{"formula": "Cu5In", "sg": "C2/m", "case": "+3% biaxial strain in the (001) plane", "xc": "r²SCAN+SOC", "DOS within ~0.2 eV of E_F [states/eV per atom]": 0.307}
{"formula": "ScIn2GaN4", "sg": "Pmm2", "xc": "HSE06", "lattice parameter along the a axis [Å]": 3.178, "b-axis length [Å]": 4.541, "cell parameter along the c axis [Å]": 6.351, "crystallographic density D_x [g cm⁻³]": 7.254, "average nearest-neighbor distance ⟨d_NN⟩ [Å]": 2.197}
{"formula": "CaKSb", "sg": "P4/nmm", "xc": "PBEsol", "static relative permittivity": 14}
{"formula": "AlGa2ScN4", "sg": "P3m1", "xc": "PBEsol on HSE06 bands+SOC", "directionally averaged electron mobility at 300 K [cm²/(V s)]": 855.8, "basal-plane component of the electron mobility tensor at 300 K [cm²/(V s)]": 963.9, "μ_n (∥ c, T = 300 K) [cm²/(V s)]": 639.6, "average in-plane electron mobility at 300 K (strain plane) [cm²/(V s)]": 963.9, "300 K electron mobility, perpendicular to the plane of strain [cm²/(V s)]": 639.6, "isotropically averaged hole mobility (T = 300 K) [cm²/(V s)]": 28.28}
{"formula": "MgScTi2N", "sg": "P4/mmm", "xc": "optB88-vdW", "cell volume per atom [Å³ per atom]": 16}
{"formula": "Li4CaP2", "sg": "R-3m", "xc": "rMS-RPBEl", "remark": "doubtful: it includes the strain energy of another functional's geometry", "formation energy from the elements [eV atom⁻¹]": -0.9}
{"formula": "Zn2SiO4-II", "case": "under 3 GPa pressure", "xc": "PBEsol", "cell volume per atom [Å³ per atom]": 11, "measured": "Zn2SiO4 (R-3) at ambient pressure: volume = 12.42 Å³/atom (diffraction)"}
{"formula": "Zn4O3S", "sg": "I-42m", "case": "under 8 GPa pressure", "xc": "r2SCAN", "cell volume per atom [Å³ per atom]": 13}
{"formula": "stannite HgCu2GeTe4", "sg": "I-42m", "case": "at the lattice parameters of Cu2HgSnTe4", "xc": "HSE06", "calculated VBM–CBM gap [eV]": 0.2}
{"formula": "ZrVC", "sg": "Cmmm", "xc": "HSE06", "DOS within ~0.2 eV of E_F [states/eV per atom]": 0.454}
{"formula": "MgBa2S2Br2", "sg": "I4/mmm", "xc": "PBEsol", "bulk modulus B_0 [GPa]": 40}
{"formula": "Zr2TiAu", "sg": "P42/mmc", "xc": "LDA", "DOS within ~0.2 eV of E_F [states/eV per atom]": 1.125}
{"formula": "BiCs2OF5", "sg": "I4mm", "xc": "PBEsol", "lowest Γ-point phonon frequency excluding acoustic modes (imaginary reported as negative) [1/cm]": 20.08, "mean clamped-ion dielectric constant": 2.330, "polarization-averaged long-wavelength refractive index": 1.526, "birefringence (n_e − n_o)": 0.031}
{"formula": "InHf2N", "sg": "R-3m", "xc": "AM05", "DOS within ~0.2 eV of E_F [states/eV per atom]": 0.373, "⟨v_F⟩ [10⁵ m/s]": 4.421, "energy difference ΔE with respect to the P63/mmc phase [meV per atom]": 38.04}
{"formula": "MoK2OF5", "sg": "I4mm", "xc": "HSE06", "remark": "doubtful: two programs disagree under PBEsol", "cell volume per atom [Å³ per atom]": 18}
{"formula": "ordered HfTe0.25Se0.75", "sg": "C2", "xc": "PET-OMat-S (machine-learned potential)", "G_VRH [GPa]": 68.86, "Hill-averaged Young's modulus [GPa]": 174.6, "frequency of the highest optical mode at Γ in the computed cell [1/cm]": 223.4, "formation energy referenced to the I41md phases of HfSe and HfTe [meV per atom]": 38.00, "ν_H": 0.268, "polycrystalline longitudinal sound velocity [km/s]": 4.468}
{"formula": "AlScMnS2Se2", "sg": "P1", "xc": "r2SCAN", "conduction-band effective mass [m_e]": 1.43}
{"formula": "ordered InP0.6As0.4", "sg": "I-4m2", "xc": "SOGGA", "formation energy from the elements [eV atom⁻¹]": -0.1}
{"formula": "AlSc2O", "sg": "P63/mmc", "xc": "PBEsol", "remark": "without LO-TO splitting", "ω_max(Γ) [1/cm]": 453}
{"formula": "Ti3As4", "sg": "Pnma", "xc": "r2SCAN", "formation energy from the elements [eV atom⁻¹]": -0.8}
{"formula": "GaInCu2Se2O2", "sg": "Fmm2", "xc": "SevenNet-l3i5 (machine-learned potential)", "cell volume per atom [Å³ per atom]": 18}
{"formula": "MgBi2HfO6", "sg": "R3", "xc": "SevenNet-0 (machine-learned potential)", "lowest Γ-point phonon frequency excluding acoustic modes (imaginary reported as negative) [1/cm]": 71.94}
{"formula": "MgO", "sg": "Fm-3m", "case": "+0.8% uniaxial strain along [110]", "xc": "r2SCAN", "cell volume per atom [Å³ per atom]": 9, "measured": "unstrained MgO (Fm-3m): volume = 9.28 Å³/atom (77 K, diffraction)"}
{"formula": "Ba2Ag5YSe5S", "sg": "Cm", "xc": "r2SCAN", "hole conductivity effective mass (directional harmonic mean) [m_e]": 0.606}
{"formula": "GaAlSb2", "sg": "Pmc21", "xc": "r2SCAN", "remark": "without LO-TO splitting", "ω_max(Γ) [1/cm]": 321}
{"formula": "SnZnCo2", "sg": "Fm-3m", "xc": "optB88-vdW", "net magnetization [μ_B/atom]": 0.1}
{"formula": "MgPb4S5", "sg": "R-3m", "xc": "PBEsol", "bulk modulus B_0 [GPa]": 63}
{"formula": "ordered Zn0.75Cd0.25Te", "sg": "P-43m", "xc": "PET-OMat-S+D3(BJ) (machine-learned potential)", "average lattice thermal conductivity at 300 K [W/mK]": 6.732, "average κ_L at 300 K (isotopically pure) [W/mK]": 6.901}
{"formula": "wurtzite CdSe", "xc": "LDA", "remark": "without LO-TO splitting", "ω_max(Γ) [1/cm]": 192}
{"formula": "BaMgPdCd", "sg": "R3m", "xc": "PBEsol", "cell volume per atom [Å³ per atom]": 27}
{"formula": "PdMoNb2", "sg": "P4/mmm", "xc": "RPA@r²SCAN", "formation energy from the elements [eV atom⁻¹]": -0.2}
{"formula": "Al4NiCuRh6", "sg": "I4/mmm", "case": "ε_biax = -0.75% in the (100) plane", "xc": "HSE06", "DOS within ~0.4 eV of E_F [states/eV per atom]": 0.278, "degree of spin polarisation around E_F [%]": -6.98, "largest local magnetic moment (spin contribution) [Bohr magnetons]": 1.387, "elastic strain energy [meV per atom]": 1.776, "average in-plane normal stress (+ tensile, − compressive) [GPa]": -3.040}